DFT results

BaSeI (Immm) / r²SCAN / cell volume per atom 41.6 A^3/atom
Ag2SiSe3 (Imm2) / LDA / cell volume per atom 23.5 A^3/atom
In$_{2}$Ga$_{2}$PAs$_{3}$ (R3m), +2% biaxial strain in the (10-10) plane / PET-OMAD-S (machine-learned potential) / cell volume per atom 25.4 A^3/atom
C54 titanium disilicide (Fddd), +1% biaxial strain in the (010) plane / r²SCAN / cell volume per atom 14.2 A^3/atom; vs measured: unstrained TiSi2 (Fddd): volume = 14.14 Å³/atom (diffraction)
NbCu (P2/m) / PBEsol / cell volume per atom 14.5 A^3/atom
Ag$_{4}$TiTe$_{4}$ (I-42m) / r²SCAN+rVV10 / cell volume per atom 28.8 A^3/atom
GeSc$_{2}$STe$_{3}$ (R3m) / rVV10 / cell volume per atom 27.1 A^3/atom
BCl3 (P63/m), at 1 GPa / PBEsol+D3 / cell volume per atom 21.8 A^3/atom; vs measured: BCl3 (P63/m) at ambient pressure: volume = 26.21 Å³/atom (diffraction)
ScAl$_{2}$N$_{3}$ (P3m1), at 8 GPa / PBEsol / cell volume per atom 11.2 A^3/atom
In$_{3}$S$_{2}$ (R-3m) / r²SCAN+SOC / cell volume per atom 24.8 A^3/atom
tetragonal strontium hafnium oxide (I4/mcm) / PET-OMat-S (machine-learned potential) / cell volume per atom 13.9 A^3/atom
KNaLi$_{2}$Be$_{4}$Sb$_{3}$P (Cm) / PBEsol / cell volume per atom 19.2 A^3/atom
RbK₄CuSb₂ (R3̄m, no. 166) / SevenNet-0+D3(BJ) (machine-learned potential) / cell volume per atom 34.0 A^3/atom
MgNb$_{2}$Ir$_{3}$ (P4/mmm) / PET-OMAD-S (machine-learned potential) / cell volume per atom 15.4 A^3/atom
zinc-blende SiGe (F-43m), +0.5% uniaxial strain along [110] / rSCAN / cell volume per atom 21.5 A^3/atom
Te$_{3}$SeO$_{8}$ (C2) / optB86b-vdW / cell volume per atom 14.4 A^3/atom; vs measured: Te3SeO8 (P-1): volume = 14.64 Å³/atom (diffraction)
aluminum orthovanadate (F-43m) / r²SCAN-L / cell volume per atom 21.0 A^3/atom
NiAs-type magnesium monosulfide (P6$_{3}$/mmc) / vdW-DF-C09 / cell volume per atom 17.8 A^3/atom; vs measured: MgS (Fm-3m): volume = 17.61 Å³/atom (diffraction)
Te2O3F2 (P-1), +2% biaxial strain in the (001) plane / r²SCAN+D4 / cell volume per atom 14.9 A^3/atom
Pt$_{4}$ZrS$_{5}$Se$_{5}$ (P3m1) / rVV10 / cell volume per atom 21.3 A^3/atom
MgSc$_{3}$Ir$_{2}$ (P4/mmm) / r²SCAN / cell volume per atom 19.4 A^3/atom
In2Al5Sb4As3 (R3m), at 1 GPa / LC-ωPBE+SOC / cell volume per atom 26.5 A^3/atom
VTiCN (P2/m) / r²SCAN / cell volume per atom 9.2 A^3/atom
SrPtPdZn (R3m) / HISS+SOC / cell volume per atom 21.9 A^3/atom
NbPt2 (Immm), +1.6% biaxial strain in the (001) plane / rVV10 / cell volume per atom 17.0 A^3/atom; vs measured: unstrained NbPt2 (Immm): volume = 15.60 Å³/atom (diffraction)
Hf$_{3}$NbCN$_{3}$ (Immm) / PBEsol / cell volume per atom 11.4 A^3/atom
1T-tantalum(IV) telluride (P-3m1) / r²SCAN+D3(BJ) / cell volume per atom 27.2 A^3/atom; vs measured: TaTe2 (C2/m): volume = 26.32 Å³/atom (diffraction)
ZrC$_{2}$ (P6/mmm) / PET-OMat-S (machine-learned potential) / cell volume per atom 10.0 A^3/atom
Sr$_{3}$AsBi (Pmmn) / rev-vdW-DF2 / cell volume per atom 36.9 A^3/atom
LiBeP (P4/nmm) / PET-OMAD-S (machine-learned potential) / cell volume per atom 12.8 A^3/atom; vs measured: volume = 13.15 Å³/atom (diffraction)
rhombohedral Sb2Te3 (R-3m) / r²SCAN+D3(BJ) / cell volume per atom 32.7 A^3/atom; vs measured: volume = 31.97 Å³/atom (302 K, diffraction)
Zn$_{2}$GaAl (C2/m), at 4 GPa / r²SCAN / cell volume per atom 14.8 A^3/atom